Within BEEF-vdW, hexagonal V₂CAs (P6₃/mmc, hexagonal) is found to have an E_f of -0.49 eV per atom.

Experiment gives Ca3Cr2Si3O12 (Ia-3d) a formation enthalpy of -6034.6 kJ/mol (uvarovite, 298 K). uvarovite (Ca₃Cr₂Si₃O₁₂) was studied in r2SCAN+rVV10, where its E_f equals -3.15 eV per atom.

As measured, Cr7C3 (Pnma) has a formation enthalpy of -149.2 kJ/mol (298 K, adiabatic oxygen combustion calorimetry). Within GGA-PBE, orthorhombic Cr₇C₃ is found to have an E_f of -0.11 eV per atom.

As measured, RuO2 (P42/mnm) has a formation enthalpy of -72.8 kcal/mol (298 K). cubic RuO₂ (Pa3̄, cubic) was studied in vdW-DF3-opt2, where its E_f equals -1.18 eV per atom.

Measurements on PdGa (P213) find a formation enthalpy of -143.2 kJ/mol (powder, direct synthesis calorimetry). Within GGA-PBE, B20 PdGa is found to have an E_f of -0.65 eV per atom.

monoclinic ZnB₁₂O₁₄(OH)₁₀ (P2₁/c, monoclinic) was studied in r²SCAN, where its E_f equals -2.06 eV per atom.

Experiment gives Ni2MnSn (Fm-3m) a formation enthalpy of -119 kJ/mol (give or take 0.03, by high-temperature direct reaction calorimetry). Within DFT-LDA, Heusler Ni₂MnSn is found to have an E_f of -0.07 eV per atom.

Within rev-vdW-DF2, HoMnO3 (P63cm) is found to have an E_f of -2.85 eV per atom.

As measured, Na2SiO3 (Cmc21) has a formation enthalpy of -1518.8 kJ/mol (298 K). orthorhombic Na₂SiO₃ (Cmc2₁, orthorhombic) was studied in PBE0, where its E_f equals -2.44 eV per atom.

As measured, IrO2 (P42/mnm) has a formation enthalpy of -249.4 kJ/mol (tetragonal, 298 K). rutile-type IrO₂ was studied in BLYP, where its E_f equals -0.90 eV per atom.

Experimentally, TiAg (P4/nmm) has a formation enthalpy of -3.199 kJ/mol (powder, direct synthesis calorimetry). Within RPBE, B11 TiAg (P4/nmm) is found to have an E_f of -0.06 eV per atom.

Experiment gives CdF2 (Fm-3m) a formation enthalpy of -700.4 kJ/mol (298 K, fluorine bomb calorimetry). Within rVV10, fluorite CdF₂ (Fm3̄m, cubic) is found to have an E_f of -2.33 eV per atom.

Within r2SCAN+D3, orthorhombic Cs₂CdGe₃Se₈ (P2₁2₁2₁, orthorhombic) is found to have an E_f of -0.75 eV per atom.

In experiments on MoN (phase not stated), the formation enthalpy is -17 kcal/mol. delta-MoN (P6₃mc, hexagonal) was studied in rev-vdW-DF2, where its E_f equals -0.59 eV per atom.

Experiment gives AlOCl (Pmmn) a formation enthalpy of -794.8 kJ/mol (powder, 298 K, solution calorimetry). Within B3LYP, AlOCl (Pmmn) (remark: it relaxed far from the starting structure) is found to have an E_f of -2.64 eV per atom.

Experiment gives NaH (Fm-3m) a formation enthalpy of -56.275 kJ/mol (298.15 K). Within DFT-LDA, B1 NaH is found to have an E_f of -0.30 eV per atom.